Computed values

r²SCAN gives B33 PtHf [#63] a calculated bandgap of 0.00 eV.
G0W0 with spin-orbit coupling predicts that BeCaAsI [#164] has a calculated bandgap of 2.26 eV.
r2SCAN+rVV10 predicts that SnInNaTe4 [#82] has a calculated bandgap of 1.42 eV.
HSE06 predicts that scheelite-type potassium pertechnetate [#88] has a calculated bandgap of 4.77 eV.
PBE0 predicts that β-lithium aluminium hydride has a calculated bandgap of 5.77 eV.
HSE06 predicts that CsPbCl3 [P4/mbm] has a calculated bandgap of 2.94 eV.
r²SCAN gives α-tungsten(VI) oxide [#130] a calculated bandgap of 1.53 eV. Experimentally, WO3 (phase not stated) has a band gap of 2.8 eV (indirect, approximate).
HSE06 gives sodium trifluoroberyllate (NaBeF3) [#4] a calculated bandgap of 9.58 eV.
HSE06 gives CaCsAs [#129] a calculated bandgap of 2.29 eV.
HSE06 predicts that CdCu2O2 [#21] has a calculated bandgap of 1.04 eV.
HSE06 gives KBeAs [P4/nmm] a calculated bandgap of 1.63 eV.
HSE06 predicts that rosiaite-type lead metaantimonate has a calculated bandgap of 3.34 eV. In the lab, it shows an optical gap of 3.54 eV (taking the edge as indirect, at an unstated temperature, by diffuse reflectance, on a powder).
HSE06 predicts that AgTlNa2Br4 [#123] has a calculated bandgap of 0.47 eV.
HSE06 gives SnNaSbTe3 [#156] a calculated bandgap of 0.75 eV.
HSE06 predicts that Cu3LiSe2 [#12] has a calculated bandgap of 0.64 eV.
HSE06 gives ordered GeTe0.75S0.25 [#160] a calculated bandgap of 0.46 eV.